First-principles data

[SevenNet-l3i5 (machine-learned potential)] orthorhombic PdNi6In5 intermetallic [Imm2, #44], under biaxial strain of +1% in the (001) plane: volume = 17 Å³ per atom
[PET-OMat-S (machine-learned potential)] InGaScAlO6 [Cm], +3% uniaxial strain along [010]: energy relative to the unstrained cell = 7.402 meV/atom, uniaxial stress, positive in tension = 6.528 GPa
[PBE+D3(BJ)] rhombohedral CsK3Cl4 (cesium potassium chloride) [R-3m, #166], uniaxial [11-20] strain of -2.4%, laterally clamped: hole mass (harmonic mean over directions) = 1.800 m_e
[GGA-PBE] hexagonal Tb5Fe19B6 (terbium iron boride) [P6/mmm, #191]: lattice constant a = 5.058 Å, lattice constant c = 17.12 Å
[GGA-PBE] rhombohedral GeTe, under biaxial strain of -1.5% in the (11-20) plane: computed band gap = 0.4 eV; vs measured: unstrained GeTe (R3m): optical gap = 0.5 eV
[LDA] tetragonal ZnPbSSe [P4/mmm, #123]: volume = 21 Å³ per atom
[LDA] willemite-II Si3N4 [I-43d, #220], under biaxial strain of +1% in the (001) plane: volume = 10 Å³ per atom; vs measured: unstrained Si3N4 (P63/m): volume = 10.40 Å³/atom (295 K, diffraction)
[r²SCAN] orthorhombic Hf3ZrO8 (hafnium zirconium oxide) [Amm2, #38], -2% uniaxial strain parallel to [001]: computed band gap = 4.8 eV
[optB88-vdW] orthorhombic Pb2TiHfO6 (lead titanium hafnium oxide) [Pmm2, #25] (remark: doubtful): electron effective mass = 1.06 electron masses
[GGA-PBE] monoclinic HfZrO4 (hafnium zirconium oxide) [P2_1/c, #14]: shortest distance from Zr to another atom = 2.114 Å
[PET-OMat-S (machine-learned potential)] monoclinic LiNbO3 (lithium niobium oxide) [C2/m, #12], under biaxial strain of +1% in the (001) plane: volume = 13 Å³ per atom; vs measured: unstrained LiNbO3 (R3c): volume = 10.62 Å³/atom (293 K, diffraction)
[GGA-PBE] Zr3S4 [Cmmm]: volume = 20 Å³ per atom
[r²SCAN] tetragonal Zr2SnHfO8 (zirconium tin hafnium oxide) [I-42m, #121]: formation energy = -3.2 eV per atom
[PET-OMat-S (machine-learned potential)] RuSi2 [Fm-3m], on the lattice of NiSi2: shear modulus (Hill average) = 20.68 GPa, Young's modulus (Hill average) = 60.55 GPa, elastic constant C11 = 309.6 GPa, elastic constant C12 = 266.7 GPa, elastic constant C44 = 20.16 GPa
[GGA-PBEsol] Hf2Se3S, isolated sheet, uniaxial Δa/a0 = +0.8%, with a the shortest lattice vector: lattice constant a = 3.715 Å, lattice constant b = 6.356 Å, mean distance to the nearest neighbour = 2.593 Å, height between the outermost atoms = 3.178 Å, shortest distance from Se to its first shell of neighbours = 2.653 Å, longest distance from Se to its first shell of neighbours = 2.674 Å
[PET-OMAD-S (machine-learned potential)] orthorhombic PbMoO5 (lead molybdenum oxide) [Amm2, #38]: volume = 15 Å³ per atom
[rSCAN] monoclinic CdCrO2 (cadmium chromium oxide) [P2_1/m, #11]: magnetic moment = 0.9 μB per atom
[GGA-PBE] CuPt-type Ga2AsSb, constrained to the Al2AsSb lattice: mean distance to the nearest neighbour = 2.543 Å, mean distance from the Ga site to its 4 nearest neighbours = 2.591 Å
[SevenNet-0 (machine-learned potential)] Cs2CaV4O12 [P4/mmm]: lowest optical phonon at the zone centre (negative if imaginary) = 42.37 cm⁻¹
[GGA-PBEsol] orthorhombic BaCaAg2Si2 (barium calcium silver silicide) [Pmm2, #25]: density of states within about 0.2 eV of the Fermi level = 0.618 states/eV per atom
[r2SCAN+D3(BJ)] ZrNCl [R-3m], -3% biaxial strain in the (0001) plane: hole mass (harmonic mean over directions) = 0.815 m_e, energy relative to the unstrained cell = 26.78 meV/atom, mean in-plane stress, positive in tension = -8.562 GPa
[optB88-vdW] alpha′-InAg3 [Pm-3m, #221]: volume = 19 Å³ per atom; vs measured: volume = 17.79 Å³/atom (diffraction)
[GGA-PBEsol] tetragonal CaMnBi2 intermetallic [P4/nmm, #129] (remark: not the ground state): magnetic moment = 0.9 μB per atom
[GGA-PBE] CoCuAl2 [P2/m]: computed band gap = 0.0 eV